Computed values

| Crystal | Symmetry | Case | Theory | Result | expt. |
|---|---|---|---|---|---|
| monoclinic PbSiGe₂ | C2/m | uniaxial [010] strain of +3% | r2SCAN | lattice constant a 13.93 Å; lattice constant b 4.270 Å; lattice constant c 7.236 Å; density 5.966 g/cm³; mean distance to the nearest neighbour 2.487 Å; shortest distance from Si to its first shell of neighbours 2.396 Å | - |
| tetragonal BaAg₃Pb | I4mm | - | PBEsol | lattice constant a 5.044 Å; lattice constant c 10.22 Å; density 8.531 g/cm³; mean distance to the nearest neighbour 2.922 Å | - |
| InAlSb2 | R3m | - | HSE06 | lattice constant a 4.493 Å; lattice constant c 44.10 Å; density 4.979 g/cm³; mean distance to the nearest neighbour 2.722 Å; shortest distance from Sb to its first shell of neighbours 2.665 Å; longest distance from Sb to its first shell of neighbours 2.833 Å | - |
| cubic Hf₄BN₃ | Pm3̄m | - | r2SCAN | lattice constant a 4.591 Å; density 13.16 g/cm³; mean distance to the nearest neighbour 2.296 Å | - |
| orthorhombic ordered Mg₀.₆Zn₀.₄O | Immm | P = 4 GPa | r2SCAN | lattice constant a 2.974 Å; lattice constant b 4.195 Å; lattice constant c 14.84 Å; density 5.087 g/cm³; mean distance to the nearest neighbour 2.083 Å; shortest distance from Zn to its first shell of neighbours 2.098 Å | - |
| La3Y3InGa2Ge3 | C2 | +1.5% biaxial strain in the (001) plane | r2SCAN | lattice constant a 9.556 Å; lattice constant b 11.46 Å; lattice constant c 6.084 Å; density 5.958 g/cm³; mean distance to the nearest neighbour 2.905 Å; shortest distance from Ge to its first shell of neighbours 2.665 Å | - |
| Ba2ZnF6 | P-3m1 | -1.5% uniaxial strain along [0001] | r2SCAN | lattice constant a 5.817 Å; lattice constant c 4.431 Å; density 5.807 g/cm³; mean distance to the nearest neighbour 2.184 Å; shortest distance from Ba to its first shell of neighbours 2.733 Å; longest distance from Ba to its first shell of neighbours 2.913 Å | - |
| monoclinic MnRuAs₄ | P2/m | - | PBEsol | lattice constant a 5.384 Å; lattice constant b 2.915 Å; lattice constant c 6.104 Å; density 7.899 g/cm³; mean distance to the nearest neighbour 2.395 Å; β of the conventional cell 90.45 ° | - |
| tetragonal TiZn₂Si | P4/mmm | under biaxial strain of +1% in the (001) plane | r2SCAN | lattice constant a 3.795 Å; lattice constant c 3.948 Å; density 6.036 g/cm³; mean distance to the nearest neighbour 2.684 Å; shortest distance from Si to its first shell of neighbours 2.684 Å; longest distance from Si to its first shell of neighbours 2.738 Å | - |
| trigonal beryllium selenide | P3̄m1 | - | HSE06+D3 | lattice constant a 3.619 Å; lattice constant c 6.485 Å; density 3.973 g/cm³; mean distance to the nearest neighbour 2.214 Å | BeSe (sphalerite, F-43m): density = 4.315 g/cm³ |
| tetragonal VAu | P4/nmm | P = 16 GPa | r2SCAN | lattice constant a 3.120 Å; lattice constant c 5.906 Å; density 14.32 g/cm³; mean distance to the nearest neighbour 2.607 Å | - |
| black orthorhombic caesium lead triiodide | - | - | HSE06 | lattice constant a 10.80 Å; lattice constant b 4.860 Å; lattice constant c 18.10 Å; density 5.042 g/cm³; mean distance to the nearest neighbour 3.339 Å; shortest distance from Cs to its first shell of neighbours 3.961 Å | a = 10.45, b = 4.796, c = 17.76 Å (single crystal, 295 K, single-crystal X-ray diffraction, on the paper's own axes) |
| hexagonal boron nitride | - | - | r²SCAN+rVV10 | lattice constant a 2.502 Å; lattice constant c 6.462 Å; density 2.352 g/cm³; mean distance to the nearest neighbour 1.445 Å; shortest distance from N to its first shell of neighbours 1.445 Å; longest distance from N to its first shell of neighbours 1.445 Å | a = 2.507 Å (hexagonal), density = 2.25 g/cm³ (layered, graphite-like) |
| ammonium chloride phase III | - | - | r2SCAN | lattice constant a 3.831 Å; density 1.580 g/cm³; mean distance to the nearest neighbour 1.241 Å; mean distance from Cl to its 4 nearest neighbours 2.286 Å | NH4Cl (solid, Pm-3m): density = 1.5279 g/cm³ (single crystal, 290 K) |
| trigonal BaVBiO₆ | P312 | - | r2SCAN | lattice constant a 5.358 Å; lattice constant c 5.669 Å; density 5.811 g/cm³; mean distance to the nearest neighbour 2.003 Å | - |
| Sn2O3 | R-3 | +1.2% biaxial strain in the (0001) plane | r²SCAN+rVV10 | lattice constant a 5.378 Å; lattice constant c 20.34 Å; density 5.583 g/cm³; mean distance to the nearest neighbour 2.088 Å; shortest distance from Sn to its first shell of neighbours 2.071 Å; longest distance from Sn to its first shell of neighbours 2.154 Å | - |
| trigonal TiZrTaSe₆ | P3m1 | under biaxial strain of +1.5% in the (0001) plane | r²SCAN+rVV10 | lattice constant a 3.663 Å; lattice constant c 18.35 Å; density 6.183 g/cm³; mean distance to the nearest neighbour 2.623 Å; shortest distance from Se to its first shell of neighbours 2.575 Å; longest distance from Se to its first shell of neighbours 2.670 Å | - |
| zinc blende magnesium selenide | F4̄3m | under biaxial strain of +2.4% in the (111) plane | r2SCAN | lattice constant a 5.999 Å; density 3.181 g/cm³; mean distance to the nearest neighbour 2.577 Å; shortest distance from Mg to its first shell of neighbours 2.577 Å; longest distance from Mg to its first shell of neighbours 2.605 Å; strain normal to the (111) plane -1.805 % | unstrained MgSe (phase not stated): density = 4.21 g/cm³ |
| tetragonal K₂SrSnS₄ | I4̄2m | under biaxial strain of -1.5% in the (001) plane | r2SCAN | lattice constant a 7.585 Å; lattice constant c 7.345 Å; density 3.244 g/cm³; mean distance to the nearest neighbour 2.665 Å; shortest distance from K to its first shell of neighbours 3.138 Å; longest distance from K to its first shell of neighbours 3.792 Å | - |
| orthorhombic ordered Si₀.₅Ge₀.₂₅Sn₀.₂₅ | Fmm2 | - | r2SCAN | lattice constant a 4.050 Å; lattice constant b 9.707 Å; lattice constant c 10.33 Å; density 4.047 g/cm³; mean distance to the nearest neighbour 2.448 Å; shortest distance from Ge to its first shell of neighbours 2.425 Å | - |
| tetragonal ordered AlP₀.₈Sb₀.₂ | I4̄ | under biaxial strain of -3% in the (001) plane | r2SCAN | lattice constant a 8.592 Å; lattice constant c 5.767 Å; density 2.969 g/cm³; mean distance to the nearest neighbour 2.373 Å; shortest distance from Sb to its first shell of neighbours 2.598 Å; longest distance from Sb to its first shell of neighbours 2.598 Å | - |
| tetragonal Ni₃Sn | I4/mmm | - | r2SCAN | lattice constant a 3.774 Å; lattice constant c 7.055 Å; density 9.741 g/cm³; mean distance to the nearest neighbour 2.583 Å | - |
| K2SrTa2O7 | I4/mmm | - | r2SCAN | lattice constant a 3.979 Å; lattice constant c 21.77 Å; density 6.163 g/cm³; mean distance to the nearest neighbour 2.143 Å | a = 3.986, c = 21.785 Å (diffraction) |
| InAl3N3As | R3m | +1.5% biaxial strain in the (0001) plane | r2SCAN | lattice constant a 3.435 Å; lattice constant c 34.27 Å; density 4.448 g/cm³; mean distance to the nearest neighbour 2.008 Å; shortest distance from Al to its first shell of neighbours 1.853 Å; longest distance from Al to its first shell of neighbours 2.052 Å | - |